Calculated properties

* TiWO5 [Cc], +0.8% biaxial strain in the (100) plane: DFT-PBE maximum first-shell bond length around tungsten 2.192 Å, strain component in the direction normal to (100) -0.370 %
* rutile TiO2 [P4_2/mnm, No. 136]: DFT-PBE cell volume per atom 11 A^3/atom [experiment: volume = 10.38 Å³/atom (diffraction)]
* Hf3Si5C8 [P-4, No. 81]: PET-OMAD-S (machine-learned potential) compression modulus 183 GPa
* Ta5W3C8 [R-3m, No. 166]: DFT-PBEsol density of electronic states g(E) within roughly 0.4 eV on either side of the Fermi level 0.364 states/eV per atom
* Sn7ZnO8 [Cm, No. 8]: HSE06@PBE calculated band gap 1.2 eV
* 6H-SiC [P6_3mc, No. 186], P63mc starting geometry: PBE+D4 (remark: doubtful: it includes the strain energy of another functional's geometry) E_form -0.3 eV atom⁻¹ [experiment: formation enthalpy = -65.2 kJ/mol (6H, 298 K)]
* Sn2ZrSiO6 [Amm2, No. 38]: DFT (r2SCAN) E_form -2.4 eV atom⁻¹
* NaNbCl6, atomically thin sheet: DFT-PBEsol (remark: doubtful) harmonic mean of the directional hole effective masses 3.612 m₀
* Mn3AsO4F3 [R3, No. 146]: PBE+U magnetization M 0.0 Bohr magnetons per atom
* MnC2O6 [P2_1/c, No. 14], ferromagnetic (001) planes stacked antiferromagnetically: DFT (LDA) magnetization M 0.0 Bohr magnetons per atom
* Ir2AlSi2 [P-3m1, No. 164]: TPSS (remark: doubtful: it includes the strain energy of another functional's geometry) E_form -0.6 eV atom⁻¹
* SnSiGe2 [P3m1], -2.4% uniaxial strain along [11-20]: DFT-PBE (remark: without LO-TO splitting) maximum zone-center phonon frequency (no LO-TO splitting) 365 1/cm
* MgHg5O6 [Cm, No. 8]: WC calculated band gap 0.0 eV
* GeTiO4 [P312, No. 149], (0001) in-plane biaxial strain of -1%: DFT-PBEsol (remark: doubtful) harmonic mean of the directional hole effective masses 2.505 m₀
* w-BAs, (0001) in-plane biaxial strain of +2%: DFT-PBE strain component in the direction normal to (0001) -0.237 %
* W2MoN3 [P-6m2, No. 187], uniaxial strain ∥ [1-100]: -2%: DFT-PBEsol density of electronic states g(E) within roughly 0.2 eV on either side of the Fermi level 0.529 states/eV per atom, strain energy per atom 7.314 meV per atom, uniaxial stress σ (positive in tension) -11.49 GPa